Computed values

| formula | space group | case | theory | volume per atom [Å^3/atom] | lab value |
|---|---|---|---|---|---|
| orthorhombic Ni₂Pd₅Se₄ | P2₁2₁2 | - | DFT (r2SCAN) | 17 | - |
| triclinic Sb₂SiS₅ | P1̄ | - | r2SCAN+rVV10 | 26 | - |
| tetragonal KCo₂N₂ | I4/mcm | - | DFT (PBEsol) | 17 | - |
| Sc3Zr5Si3P5S32Cl2 | P1 | - | r2SCAN+rVV10 | 23 | - |
| GaHfN | R-3m | - | DFT (r2SCAN) | 16 | - |
| orthorhombic MgHfAl | Cmcm | - | DFT (r2SCAN) | 20 | - |
| monoclinic germanium disulfide | Cc | - | r2SCAN+rVV10 | 25 | GeS2 (I-42d): volume = 22.88 Å³/atom (diffraction) |
| Sc3BSe6 | P63/m | - | r2SCAN+rVV10 | 25 | - |
| rhombohedral Sr₂Fe₅Pt₁₂ | R3̄m | - | DFT (r2SCAN) | 17 | - |
| Zn2TiMoN4 | P3m1 | - | DFT (r2SCAN) | 11 | - |
| cubic Mn₂CuAl | Fm3̄m | - | DFT (r2SCAN) | 14 | - |
| monoclinic Tl₂Hg₂Cd₄Te₇ | Cm | - | r2SCAN+rVV10 | 34 | - |
| Ba2Zn4Mn2As2Te5 | I-4m2 | - | hybrid DFT (HSE06) | 28 | - |
| triclinic AgHg₂Si₂F₁₃ | P1̄ | - | HSEsol | 15 | - |
| orthorhombic CuPdO₂ | Fmmm | - | r2SCAN+U | 12 | - |
| rhombohedral NdNi₂SbO₆ | R3 | - | r2SCAN+U+rVV10 | 12 | - |
| rhombohedral Fr₄MnCl₆ | R3̄c | - | r2SCAN+U | 38 | - |
| monoclinic NaHg₆InSi₄O₄F₂₄ | C2 | - | HSEsol | 12 | - |
| tetragonal Ir₃Te | P4/nmm | - | DFT (r2SCAN) | 20 | - |
| CaAl2TaS6 | P-1 | - | DFT (r2SCAN) | 23 | - |
| rhombohedral AlCr₇O₁₂ | R3̄ | - | r2SCAN+U | 10 | - |
| Sr3Sc3Sb4 | C2/m | - | DFT (r2SCAN) | 31 | - |
| monoclinic In₂SbSe₅ | C2/m | non-spin-polarized | r2SCAN+rVV10 | 26 | - |
| trigonal NbWCo₂ | P3̄ | - | DFT (r2SCAN) | 14 | - |
| Ba4Ag3Au15 | R32 | - | DFT (r2SCAN) | 23 | - |
| monoclinic MgSn₂Sb₂ | C2 | non-spin-polarized | r2SCAN+rVV10 | 34 | - |
| orthorhombic Cr₃CoB₂ | Fmm2 | non-spin-polarized | DFT (r2SCAN) | 9 | - |
| orthorhombic Zn₃TeSe₂ | Imm2 | - | r2SCAN+rVV10 | 24 | - |
| rhombohedral HfTiCrMn₃ | R3̄m | - | DFT (r2SCAN) | 15 | - |
| orthorhombic Cu₂NiWS₅ | Cmcm | - | r2SCAN+rVV10 | 17 | - |
| cubic HoCu₄Au | F4̄3m | - | DFT (r2SCAN) | 15 | - |
| Ca(BH4)2 | P42/m | - | DFT (r2SCAN) | 9 | - |